DFT results

Task: estimate the r2SCAN-L result for SiGa (space group Amm2) (remark: doubtful: it includes the strain energy of another functional's geometry).
Answer: formation energy 0.3 eV per atom

Q: What does r²SCAN give for stannite Cu2HgSiTe4 (space group I-42m) (ε_biax = +2% in the (110) plane)?
A: The min. optical phonon freq. at Γ (imag. as negative) is 35.17 cm⁻¹.

Task: estimate the LDA result for lanthanum palladium arsenide (LaPdAs) (space group P6_3/mmc).
Answer: density of electronic states g(E) within roughly 0.2 eV on either side of the Fermi level 0.398 states/eV per atom

Task: estimate the r²SCAN result for Sr2AgCuAs2 (space group P-6m2) (remark: without LO-TO splitting).
Answer: top zone-centre optical mode 206 cm⁻¹

Q: What does BEEF-vdW give for ordered Rb0.5Cs0.5Br (space group R-3m)?
A: The formation energy is -2.0 eV per atom.

Task: estimate the r²SCAN result for yttrium gallium nitride (YGa3N4) (space group Pmm2) (keeping the InGa3N4 lattice) (remark: without LO-TO splitting).
Answer: top zone-centre optical mode 724 cm⁻¹

Task: estimate the HSE06+D3(BJ) result for GaBr2Cl (space group P1).
Answer: theoretical energy gap 4.1 eV

Task: estimate the r2SCAN+rVV10 result for germanium telluride (GeTe) (space group Cmc2_1).
Answer: volume per atom 31 Å3/atom
In experiments on GeTe (Fm-3m), the volume is 26.81 Å³/atom (diffraction).

Q: What does r2SCANh give for Al8P4As3Sb (space group P3m1)?
A: The theoretical direct gap Eg,dir is 1.427 eV.

Q: What does rev-vdW-DF2 give for hafnium tin sulfide (HfSnS4) (space group P3m1) (remark: without LO-TO splitting)?
A: The top zone-centre optical mode is 346 cm⁻¹.

Q: What does PET-OMat-S (machine-learned potential) give for ScAg2Si2 (space group I4/mmm) (remark: without LO-TO splitting)?
A: The top zone-centre optical mode is 513 cm⁻¹.

Q: What does HSE give for cesium vanadium nitride (CsVN2) (space group Fd-3m)?
A: The theoretical energy gap is 1.3 eV.